First-principles data

At the r2SCAN meta-GGA level, C2 Ge1 Sb1 Ta4 (space group P-6m2) shows a Drude plasma frequency of 4.62 eV, a Fermi-surface rms average of vF of 5.40 ×10⁵ m/s, a ρ·λ of 14.2 ×10⁻¹⁶ Ω m², a lowest Drude plasma frequency of 4.23 eV, a max. plasma freq. of 5.31 eV and an electrical resistivity times electron mean free path (ρ·λ) for transport along the best axis of 10.7 ×10⁻¹⁶ Ω m². At the r2SCAN meta-GGA level, Ce1 P2 (space group P2_1/c) shows a Drude plasma frequency of 1.04 eV, a Fermi-surface rms average of vF of 1.62 ×10⁵ m/s, a ρ·λ of 103 ×10⁻¹⁶ Ω m², a lowest Drude plasma frequency of 0.77 eV, a max. plasma freq. of 1.21 eV and an electrical resistivity times electron mean free path (ρ·λ) for transport along the best axis of 83.6 ×10⁻¹⁶ Ω m². At the r2SCAN meta-GGA level, Au2CuGa (space group Amm2) shows a Drude plasma frequency of 7.59 eV, a Fermi-surface rms average of vF of 11.6 ×10⁵ m/s, a ρ·λ of 10.1 ×10⁻¹⁶ Ω m², a lowest Drude plasma frequency of 7.53 eV, a max. plasma freq. of 7.63 eV and an electrical resistivity times electron mean free path (ρ·λ) for transport along the best axis of 9.93 ×10⁻¹⁶ Ω m². At the r2SCAN meta-GGA level, Ca1 Sc1 Zn2 (space group P4/mmm) shows a Drude plasma frequency of 4.71 eV, a Fermi-surface rms average of vF of 5.59 ×10⁵ m/s, a ρ·λ of 12.7 ×10⁻¹⁶ Ω m², a lowest Drude plasma frequency of 3.03 eV, a max. plasma freq. of 5.36 eV and an electrical resistivity times electron mean free path (ρ·λ) for transport along the best axis of 9.91 ×10⁻¹⁶ Ω m². At the r2SCAN meta-GGA level, Ti7VN8 (space group Fm-3m) shows a Drude plasma frequency of 4.90 eV, a Fermi-surface rms average of vF of 5.01 ×10⁵ m/s, a ρ·λ of 10.9 ×10⁻¹⁶ Ω m² and a spin polarization P of the electric current of -50 %. In experiments on PtTe2 (P-3m1), the plasma energy is 3.43 eV (in the basal plane, at 10 K, from infrared reflectivity, on a single crystal). At the r²SCAN+rVV10 level, moncheite (PtTe2) shows a Drude plasma frequency of 4.08 eV, a Fermi-surface rms average of vF of 6.25 ×10⁵ m/s, a ρ·λ of 20.1 ×10⁻¹⁶ Ω m², a lowest Drude plasma frequency of 3.94 eV, a max. plasma freq. of 4.14 eV and an electrical resistivity times electron mean free path (ρ·λ) for transport along the best axis of 19.8 ×10⁻¹⁶ Ω m². At the r2SCAN meta-GGA level, Fe1 Ni2 Rh3 (space group Cmmm) shows a Drude plasma frequency of 5.55 eV, a Fermi-surface rms average of vF of 4.30 ×10⁵ m/s, a ρ·λ of 8.63 ×10⁻¹⁶ Ω m², a lowest Drude plasma frequency of 5.14 eV, a max. plasma freq. of 5.97 eV and an electrical resistivity times electron mean free path (ρ·λ) for transport along the best axis of 6.98 ×10⁻¹⁶ Ω m². At the r2SCAN meta-GGA level, Al3 Ir2 La2 (space group C2/m) shows a Drude plasma frequency of 3.68 eV, a Fermi-surface rms average of vF of 4.77 ×10⁵ m/s, a ρ·λ of 18.6 ×10⁻¹⁶ Ω m², a lowest Drude plasma frequency of 2.76 eV, a max. plasma freq. of 4.42 eV and an electrical resistivity times electron mean free path (ρ·λ) for transport along the best axis of 13.9 ×10⁻¹⁶ Ω m². At the r2SCAN meta-GGA level, HfZr3Sb4 (space group P3m1) shows a Drude plasma frequency of 2.48 eV, a Fermi-surface rms average of vF of 3.81 ×10⁵ m/s, a ρ·λ of 32.2 ×10⁻¹⁶ Ω m², a lowest Drude plasma frequency of 2.02 eV, a max. plasma freq. of 2.68 eV and an electrical resistivity times electron mean free path (ρ·λ) for transport along the best axis of 28.5 ×10⁻¹⁶ Ω m². According to r2SCAN meta-GGA, ordered ScMg2.5Zn0.5 (space group Amm2) has a Drude plasma frequency of 3.99 eV, a Fermi-surface rms average of vF of 4.29 ×10⁵ m/s, a ρ·λ of 14.6 ×10⁻¹⁶ Ω m², a lowest Drude plasma frequency of 3.64 eV, a max. plasma freq. of 4.19 eV and an electrical resistivity times electron mean free path (ρ·λ) for transport along the best axis of 13.9 ×10⁻¹⁶ Ω m². According to r2SCAN meta-GGA, Ge1 Ir1 Tb1 (space group Pnma) has a Drude plasma frequency of 2.90 eV, a Fermi-surface rms average of vF of 4.32 ×10⁵ m/s, a ρ·λ of 26.6 ×10⁻¹⁶ Ω m², a lowest Drude plasma frequency of 2.40 eV, a max. plasma freq. of 3.21 eV and an electrical resistivity times electron mean free path (ρ·λ) for transport along the best axis of 20.5 ×10⁻¹⁶ Ω m². According to r2SCAN meta-GGA, Al2 Fe1 Pd9 (space group P4/mmm) has a Drude plasma frequency of 3.27 eV, a Fermi-surface rms average of vF of 2.96 ×10⁵ m/s, a ρ·λ of 15.8 ×10⁻¹⁶ Ω m², a lowest Drude plasma frequency of 2.14 eV, a max. plasma freq. of 3.71 eV and an electrical resistivity times electron mean free path (ρ·λ) for transport along the best axis of 12.6 ×10⁻¹⁶ Ω m². According to r2SCAN meta-GGA, CePd2Si2 (space group I4/mmm) has a Drude plasma frequency of 3.71 eV, a Fermi-surface rms average of vF of 3.84 ×10⁵ m/s, a ρ·λ of 15.2 ×10⁻¹⁶ Ω m², a lowest Drude plasma frequency of 3.43 eV, a max. plasma freq. of 4.22 eV and an electrical resistivity times electron mean free path (ρ·λ) for transport along the best axis of 11.5 ×10⁻¹⁶ Ω m². According to r2SCAN meta-GGA, Al6 Au8 Pd1 (space group R-3) has a Drude plasma frequency of 5.43 eV, a Fermi-surface rms average of vF of 8.03 ×10⁵ m/s, a ρ·λ of 14.5 ×10⁻¹⁶ Ω m², a lowest Drude plasma frequency of 5.37 eV, a max. plasma freq. of 5.53 eV and an electrical resistivity times electron mean free path (ρ·λ) for transport along the best axis of 13.8 ×10⁻¹⁶ Ω m². According to r2SCAN meta-GGA, Au5 Mg3 (space group P4/mmm) has a Drude plasma frequency of 7.24 eV, a Fermi-surface rms average of vF of 11.5 ×10⁵ m/s, a ρ·λ of 11.1 ×10⁻¹⁶ Ω m², a lowest Drude plasma frequency of 7.24 eV, a max. plasma freq. of 7.25 eV and an electrical resistivity times electron mean free path (ρ·λ) for transport along the best axis of 11.0 ×10⁻¹⁶ Ω m². At the r2SCAN meta-GGA level, Pd2CuZn (space group Fm-3m) shows a Drude plasma frequency of 5.85 eV, a Fermi-surface rms average of vF of 10.6 ×10⁵ m/s and a ρ·λ of 15.3 ×10⁻¹⁶ Ω m².